Calculated properties

compound	space group	functional	result	measured
orthorhombic MgCd2Se3	Cmc2_1, No. 36	B3LYP	calculated bandgap 2.6 eV	-
Be5Pt	F-43m	DFT-r2SCAN	lattice constant a 5.963 Å; density ρ 7.522 g/cm^3; mean NN distance 2.224 Å; shortest Be–neighbor distance in the first coordination shell 2.100 Å; maximum first-shell bond length around beryllium 2.582 Å	a = 5.971 Å (single crystal, single-crystal X-ray diffraction)